1. wurtzite-stannite MgCu2SiS4, biaxial ε∥ = +0.5%, (001) plane: r²SCAN maximum first-shell Cu–neighbour separation r_max 2.327 angstrom, ε⊥ (normal to the (001) plane) -0.347 %
2. titanium rhodium arsenide TiRhAs (space group F-43m), +2% uniaxial deformation along [111]: SCAN+rVV10 strain energy Es 3.561 meV/atom, applied uniaxial stress (σ > 0 for tension) 3.842 GPa
3. Rb3K3OTe2 (space group Fmm2): GGA-PBEsol electron effective mass 0.26 m0
4. intermetallic Y2Ni2Sn (space group Immm): r²SCAN (remark: doubtful: it includes the strain energy of another functional's geometry) ΔHf -0.61 eV atom⁻¹
5. lanthanum copper indium oxide LaCu2InO4 (space group P-3m1), biaxial ε∥ = +3%, (0001) plane: HSE theoretical band gap Eg 1.40 eV
6. KNa2H3F6 (space group C2/m): HLE17 electron effective mass 0.69 m0
7. Zr2P2S (space group I4/mmm): GGA-PBEsol min. optical phonon freq. at Γ (imag. as negative) 79.65 cm⁻¹
8. In3P2As (space group I-4m2): GGA-PBEsol ΔHf -0.20 eV atom⁻¹
9. titanium oxide Ti6O (space group P-31m), +2% uniaxial deformation along [11-20]: HSE (remark: without LO-TO splitting) ω_max(Γ) 508 cm⁻¹
10. barium titanium sulfide Ba3Ti2S6 (space group I4/mmm): r²SCAN mass density 4.091 g/cc, ⟨dNN⟩ 2.594 angstrom, lattice parameter along the a axis 4.786 angstrom, cell length c 24.81 angstrom, avg. NN distance at the Ti site (5 neighbors) 2.410 angstrom
11. vanadium molybdenum nitride VMo2N3 (space group R32): MS-PBEl electronic DOS in a window of about ±0.2 eV centered on the Fermi energy 0.513 states/eV per atom
12. sodium lutetium sulfide NaLuS2 (space group R-3m), biaxial ε∥ = +3%, (0001) plane: OFR2 average volume per atom 21.8 Å³ per atom; vs lab value: unstrained NaLuS2 (R-3m): volume 21.49 Å³/atom (293 K, diffraction)
13. intermetallic VAu5 (space group P2/m), biaxial ε∥ = -0.75%, (001) plane: optB88-vdW net spin moment 0.00 μB/atom
14. tantalum niobium cobalt germanide TaNb3Co4Ge4 (space group P-43m): SevenNet-0 (machine-learned potential) ΔHf -0.38 eV atom⁻¹
15. K3MgCuBiO6 (space group C2): PBEsol+SOC maximum local spin moment 0.568 μ_B, magnitude of the largest atomic orbital magnetic moment 0.090 μ_B
16. Ag5Cu (space group P-3m1): HSE electronic DOS in a window of about ±0.2 eV centered on the Fermi energy 0.240 states/eV per atom
17. Ti2Ge5C7 (space group R3m), (0001) plane strained biaxially by +2.4%, remaining dimensions unchanged: GGA-PBEsol static relative permittivity 16.8
18. potassium sodium telluride KNaTe (space group P-62m): SevenNet-l3i5 (machine-learned potential) bulk elastic modulus 19 GPa
19. K2TiRuO6 (space group Amm2): r²SCAN average volume per atom 14.3 Å³ per atom
20. platinum antimonide PtSb2 (space group Fm-3m): optB86b-vdW theoretical band gap Eg 0.00 eV; vs lab value: PtSb2 (pyrite, Pa-3): band gap 0.1 eV (indirect, optical absorption)
21. intermetallic MnCu4In (space group F-43m): PET-OMat-S (machine-learned potential) average volume per atom 14.1 Å³ per atom
22. LaScPd2 (space group P4/mmm): r²SCAN basal-plane ρλ 8.123 10⁻¹⁶ Ω m², ρ × λ parallel to the c axis 10.81 10⁻¹⁶ Ω m²
23. barium palladium oxide BaPdO3 (space group P63mc), +1.2% uniaxial deformation along [11-20]: r²SCAN+D3(BJ)-ATM+SOC theoretical Eg^dir 2.084 eV
24. W2STe2Se (space group Cm): HSE (remark: doubtful: it includes the strain energy of another functional's geometry) energy relative to the composition-weighted average of W2STe3 and W2SSe3 in their P3m1 forms 8.801 meV/atom
25. TiV2CN2 (space group I4mm): r²SCAN+SOC electronic DOS in a window of about ±0.2 eV centered on the Fermi energy 0.522 states/eV per atom
26. matlockite-type BaFCl, [001], [110] shear strain component = +2.4%: HSE12s (remark: without LO-TO splitting) ω_max(Γ) 284 cm⁻¹
27. gallium aluminum telluride GaAlTe2 (space group P-6m2): r²SCAN+D3(BJ) average volume per atom 30.9 Å³ per atom
28. iron platinum boride Fe3PtB2 (space group Fmm2): SevenNet-l3i5 (machine-learned potential) (remark: without LO-TO splitting) ω_max(Γ) 465 cm⁻¹
29. MgGeN2 (space group I-42d), biaxial ε∥ = -1.2%, (110) plane: r²SCAN lattice parameter along the a axis 4.670 angstrom, cell length c 8.474 angstrom, mass density 4.492 g/cc, ⟨dNN⟩ 1.912 angstrom, shortest bond length from Mg to its first coordination sphere 2.064 angstrom, maximum first-shell Mg–neighbour separation r_max 2.077 angstrom; vs lab value: unstrained MgGeN2 (Pna21): density 4.41 g/cm³ (X-ray density, X-ray powder diffraction)
30. zirconium palladium oxide ZrPd2O6 (space group P-31m), +1% uniaxial deformation along [1-100]: r²SCAN min. optical phonon freq. at Γ (imag. as negative) 193.5 cm⁻¹, average high-frequency dielectric constant 8.821, static refractive index n(0) averaged over directions 2.970
31. magnesium hafnium nitride MgHfN2 (space group R-3m): AM05 theoretical band gap Eg 1.14 eV
32. intermetallic Ir6Cd3AlGa2 (space group Cmmm): r²SCAN average distance between Ga and its 8 nearest neighbours 2.581 angstrom